Simulation summary

With r2SCAN meta-GGA, we obtain for BaRh3In2 (space group P6/mmm) a density of 8.90 g/cm3, a decomposition energy (negative if stable) of -20 meV/atom, a crystal binding energy relative to isolated atoms of 4.29 eV atom⁻¹ and a DOS(EF) of 0.52 per eV per atom.
With r²SCAN+rVV10, we obtain for Ra4AcSbPo4 (space group I4/m) a density of 7.35 g/cm3, a decomposition energy (negative if stable) of 67 meV/atom and a crystal binding energy relative to isolated atoms of 3.95 eV atom⁻¹.
With HSEsol, we obtain for CsCdSb (space group P4/nmm) an enthalpy of formation of -0.5 eV atom⁻¹.
With r2SCAN meta-GGA, we obtain for NiPdSi (space group P-62m) a total magnetic moment per atom of 0.0 μ_B/atom.
Calculations on Sr2TiReO6 (space group I4/m) with r²SCAN+U yield an enthalpy of formation of -2.9 eV atom⁻¹.
With r2SCAN meta-GGA, we obtain for Cs2RbGaF6 (space group Fm-3m) a density of 4.63 g/cm3, a decomposition energy (negative if stable) of -34 meV/atom and a crystal binding energy relative to isolated atoms of 4.09 eV atom⁻¹.
With r2SCAN meta-GGA, we obtain for Mo4MnSiB2 (space group I4/mcm) a V/N of 12 Å³ per atom.
With r²SCAN+rVV10, we obtain for LiScZr2Se6 (space group P-31m) a V/N of 24 Å³ per atom.
Calculations on MoSi2-type Au2Al (space group I4/mmm) with the RPA on formation and cohesion (on PBEsol's orbitals) yield an atomisation energy per atom within the random phase approximation (RPA) of 3.56 eV atom⁻¹ and a formation energy in the random phase approximation of -0.34 eV atom⁻¹. As measured, Au2Al (phase not stated) has a formation enthalpy of -25 kcal/mol (298 K).
Calculations on CoOs2Ir5 (space group P4/nmm) with r2SCAN meta-GGA yield a total magnetic moment per atom of 0.0 μ_B/atom.
With r²SCAN+rVV10, we obtain for LaBiFe2O6 (space group R-3) a density of 7.75 g/cm3, a decomposition energy (negative if stable) of 31 meV/atom and a crystal binding energy relative to isolated atoms of 5.54 eV atom⁻¹.
With r²SCAN+U, we obtain for NaMn2O4 (space group P2/m) an enthalpy of formation of -2.0 eV atom⁻¹.
Calculations on CdB2O4 (space group Ama2) with r2SCAN meta-GGA yield a V/N of 9 Å³ per atom.
Calculations on Ba3CdTiN4 (space group P4/nmm) with r2SCAN meta-GGA yield a density of 5.77 g/cm3 and a crystal binding energy relative to isolated atoms of 4.36 eV atom⁻¹.
Calculations on α-MnTe with HSE06+D3 yield a V/N of 23 Å³ per atom. Experimentally, MnTe (P63/mmc) has a volume of 24.89 Å³/atom (diffraction).
With vdW-DF3-opt2, we obtain for Mg4O3(OH)2 (space group P-3m1) a V/N of 9 Å³ per atom.
Calculations on Mn2FeCl6 (space group Pnnm) with r²SCAN+U yield an enthalpy of formation of -1.5 eV atom⁻¹.
Calculations on PbFCl-type LaSeF (space group P4/nmm) with DFT (PBE) yield a total magnetic moment per atom of 0.0 μ_B/atom.
Calculations on CrB4 (space group Pnnm) with DFT (PBE) yield a shear modulus G of 263.2 GPa and a Young's modulus of 596 GPa.
Calculations on KVO3 (space group Pbcm) with r²SCAN+rVV10 yield a shear modulus G of 15 GPa and a Young's modulus of 39 GPa.
With HSE06 hybrid DFT, we obtain for RbYW2O8 (space group P4/nnc) a calculated smallest valence-to-conduction band separation at the same k-point of 6.14 eV, a density of 5.98 g/cm3 and a decomposition energy (negative if stable) of 19 meV/atom.
Calculations on SrLaTiO4 (space group I4mm) with r2SCAN meta-GGA yield a V/N of 14 Å³ per atom.
With r2SCAN meta-GGA, we obtain for KLi2BAs2 (space group I4/mmm) a shear modulus G of 9 GPa and a Young's modulus of 24 GPa.
Calculations on Cs2AgMgF6 (space group P4/mmm) with r2SCAN meta-GGA yield a calculated smallest valence-to-conduction band separation at the same k-point of 0.38 eV.
Calculations on YFe2Co2 (space group I4/mmm) with DFT (PBE) yield a total magnetic moment per atom of 1.4 μ_B/atom.
With r²SCAN+rVV10, we obtain for InTeF7 (space group P-1) a V/N of 17 Å³ per atom.
With HSE06 hybrid DFT, we obtain for Li2Fe3RuO8 (space group Cc) a V/N of 10 Å³ per atom.
With DFT (PBE), we obtain for HfZrPd (space group P4/mbm) a V/N of 20 Å³ per atom.
Calculations on TiBeC (space group P-6m2) with r2SCAN meta-GGA yield a calculated bandgap energy of 0.0 eV.
With r2SCAN meta-GGA, we obtain for Ca2Rh2Ge (space group Fdd2) an enthalpy of formation of -0.7 eV atom⁻¹.
With r2SCAN meta-GGA, we obtain for Rb2Se3 (space group Cmc21) a r2SCAN electronic dielectric constant of 5.09.
Calculations on GdMgZn (space group P-62m) with DFT (PBE) yield a density of 5.85 g/cm3, a decomposition energy (negative if stable) of -15 meV/atom, a crystal binding energy relative to isolated atoms of 2.37 eV atom⁻¹ and a DOS(EF) of 0.77 per eV per atom.